* AgNi (I4$_{1}$/amd, no. 141): EAM (force field) (remark: without LO-TO splitting) highest optical phonon frequency at Γ 211 cm^-1
* AlB2-type VB$_{2}$: PET-OMAD-S (machine-learned potential) (remark: without LO-TO splitting) highest optical phonon frequency at Γ 932 cm^-1
* Ti (P6/mmm), at 12 GPa: MEAM (force field) (remark: without LO-TO splitting) highest optical phonon frequency at Γ 288 cm^-1
* β-BeO: PET-OMAD-S (machine-learned potential) (remark: without LO-TO splitting) highest optical phonon frequency at Γ 963 cm^-1; vs experiment: BeO (bromellite, P63mc): highest zone-centre phonon = 1097 cm⁻¹ (Raman)
* Li$_{2}$NaAs (Fm$\bar{3}$m, no. 225): r2SCAN meta-GGA (remark: without LO-TO splitting) highest optical phonon frequency at Γ 333 cm^-1
* cubic Mg$_{2}$Si: PBEsol+D3(BJ) (remark: without LO-TO splitting) highest optical phonon frequency at Γ 304 cm^-1; vs experiment: highest zone-centre phonon = 267 cm⁻¹ (at 300 K)
* Cu$_{2}$MoTi (P4mm, no. 99): EAM (force field) (remark: doubtful: it relaxed to a cell whose proportions differ from the given one's by over 8%; without LO-TO splitting) highest optical phonon frequency at Γ 245 cm^-1
* Al$_{2}$CuAg (Fm$\bar{3}$m, no. 225): PET-OMat-S (machine-learned potential) (remark: without LO-TO splitting) highest optical phonon frequency at Γ 222 cm^-1
* CdCsH$_{3}$ (Pm$\bar{3}$m, no. 221): GGA-PBEsol (remark: without LO-TO splitting) highest optical phonon frequency at Γ 897 cm^-1
* layered LiRhO2 (R-3m), -0.8% uniaxial strain along [11-20]: GGA-PBEsol (remark: without LO-TO splitting) highest optical phonon frequency at Γ 510 cm^-1
* B1 CaSe: PBE+D3(BJ) (remark: without LO-TO splitting) highest optical phonon frequency at Γ 187 cm^-1; vs experiment: highest zone-centre phonon = 168 cm⁻¹ (single crystal, infrared reflection)
* tetragonal YC$_{2}$, [001]–[100] shear strain: +1.5%: GGA-PBEsol (remark: without LO-TO splitting) highest optical phonon frequency at Γ 1646 cm^-1